- Hf2Zr5N7 (space group C2/m, #12), C2/m configuration, 48% heteroatomic pairs: DFT-PBE volume 12.1 Å³/atom
- WMoS2Se2 (space group P-6m2), +2% uniaxial strain along [1-100], other dimensions held: GFN1-xTB (tight binding) (remark: without LO-TO splitting) top optical phonon 429 cm-1
- TaNbW2O8 (space group Pm), +2% uniaxial strain along [001]: revPBE density of states within about 0.4 eV of the Fermi level 0.387 states/eV per atom
- CaMgAsCl (space group Pmm2, #25): DFT-r2SCAN energy of formation -1.47 eV/atom
- LuTaO4 (space group P-4m2), at 9 GPa: DFT-PBE volume 10.8 Å³/atom; vs observed: LuTaO4 (P2/c) at ambient pressure: volume 11.92 Å³/atom (diffraction)
- Cr2AlSbSe6 (space group R3): MACE-MPA-0 (machine-learned potential) lowest optical phonon at the zone centre (negative if imaginary) 33.59 cm⁻¹
- Hg3SeTe2 (space group P3m1, #156): DFT-HSE06 calculated band gap 0.00 eV
- GaAsP2Se6 (space group P21, #4): DFT-r2SCAN (remark: doubtful: it includes the strain energy of another functional's geometry) energy of formation -0.09 eV/atom
- Cu2MnPbS4 (space group I-42m, #121): DFT-PBEsol volume 20.0 Å³/atom
- Cd2SSe (space group R-3m, #166): PET-OMAD-S (machine-learned potential) energy of formation -0.50 eV/atom
- Ga5PAs3Sb (space group R3m, #160): DFT-PBEsol shear modulus (Hill average) 39.00 GPa, Young's modulus (Hill average) 97.84 GPa, elastic constant C11 122.8 GPa, elastic constant C12 42.50 GPa, elastic constant C13 32.64 GPa, elastic constant C33 136.1 GPa
- Ca3InNiO6 (space group R-3c, #167): PBE+U largest spin moment on one atom 1.440 μB
- TiGeC2 (space group P3m1, #156): SevenNet-l3i5 (machine-learned potential) energy of formation 0.13 eV/atom
- GaAl3N4 (space group P-43m, #215), -1% biaxial strain parallel to (001): DFT-PBE energy relative to the unstrained cell 1.936 meV/atom, mean in-plane stress, positive in tension -2.800 GPa
- HgGaS2 (space group P-6m2, #187): r2SCAN+D3(BJ)-ATM+SOC volume 25.1 Å³/atom
- bcc Ta: DFT-PBE density of states within about 0.2 eV of the Fermi level 1.341 states/eV per atom, mean Fermi velocity 5.909 10⁵ m/s
- Ta3NbO10 (space group Amm2, #38), -3.6% biaxial strain parallel to (001): PET-OMAD-S+D3(BJ) (machine-learned potential) energy relative to the unstrained cell 22.44 meV/atom, mean in-plane stress, positive in tension -5.972 GPa
- InOF (space group Fddd, #70): DFT-PBE volume 13.0 Å³/atom; vs observed: volume 12.48 Å³/atom (diffraction)
- ScPbSbBr2 (space group P-6m2, #187): LAK calculated smallest direct gap 0.945 eV
- B1 BaSe, +3.6% [111] uniaxial strain: PBE0 calculated band gap 3.47 eV; vs observed: unstrained BaSe (Fm-3m): band gap 3.58 eV
- ZrSi2 (space group Fddd, #70): DFT-PBEsol lattice constant a 5.063 Å, lattice constant b 8.588 Å, lattice constant c 8.946 Å, density 5.034 g/cm³, mean distance to the nearest neighbour 2.647 Å, shortest distance from Zr to its first shell of neighbours 2.695 Å; vs observed: ZrSi2 (phase not stated): density 4.88 g/cm³ (orthorhombic)
- In2NiF4 (space group I4/mmm, #139): DFT-r2SCAN (remark: not the ground state) energy of formation -1.93 eV/atom
- SnSi3C2Ge2 (space group Cm, #8), uniaxial ε_[100] = +2%, ε_⊥ = 0: DFT-PBE mean distance to the nearest neighbour 2.098 Å, shortest distance from Si to its first shell of neighbours 1.891 Å, longest distance from Si to its first shell of neighbours 2.084 Å
- TiNbAl2 (space group Cmmm): DFT-PBEsol density 5.032 g/cm³, mean distance to the nearest neighbour 2.793 Å, lattice constant a 5.587 Å, lattice constant b 8.180 Å, lattice constant c 2.812 Å, mean distance from the Nb site to its 12 nearest neighbours 2.833 Å
- YScAl2O6 (space group P-3m1, #164), in the YLuAl2O6 lattice: DFT (LDA) calculated smallest direct gap 3.822 eV
- Mg2SSe (space group Ima2, #46): DFT-r2SCAN energy of formation -1.55 eV/atom
- Ba2AlNbO6 (space group P4/mmm, #123), in the Pb2AlNbO6 lattice: DFT-PBE shear modulus (Hill average) 118.5 GPa, Young's modulus (Hill average) 295.3 GPa, elastic constant C11 355.7 GPa, elastic constant C12 122.7 GPa, elastic constant C13 126.3 GPa
- CuAl2 (space group I4/mmm, #139), +2.4% biaxial strain parallel to (001): AM05 density of states within about 0.2 eV of the Fermi level 0.376 states/eV per atom, mean Fermi velocity 10.80 10⁵ m/s
- Al2TeSe (space group R3m): PBE+D3(BJ) (remark: doubtful) mean electron mass 0.40 m_e
- Al3P2As (space group P3m1, #156): DFT-PBE elastic constant C13 38.80 GPa, elastic constant C33 154.2 GPa, elastic constant C44 39.34 GPa
- TaMoCo6 (space group P4/mmm, #123): DFT-PBE (remark: doubtful: it includes the strain energy of another functional's geometry) energy of formation -0.12 eV/atom
- TiNbGe2 (space group Amm2, #38): DFT-PBEsol transverse speed of sound in a polycrystal 2.444 km/s, elastic Debye temperature 324.1 K